We ran PET-OMAD-S (machine-learned potential) on RuIn3 (P42/mnm) (+1.5% uniaxial strain along [001]) and found that its strain-induced change in total energy is 1.161 meV/atom and its tension-positive uniaxial stress is 1.140 GPa. When B2 CoAl is calculated with LAK, the density of states within about 0.2 eV of the Fermi energy is 0.324 states/eV per atom. We ran BLYP on epsilon-Cu3Sn (Pmmn, orthorhombic) (-2% uniaxial strain along [001]) and found that its volume is 15.6 Å3/atom. When unstrained Cu3Sn (Pmmn) is measured, the volume is 14.05 Å³/atom (diffraction). We ran HSE06@PBE on ordered Mg0.75Cd0.25O (Pm-3m, cubic) (+2% biaxial strain in the (001) plane) and found that its calculated VBM–CBM gap is 2.42 eV.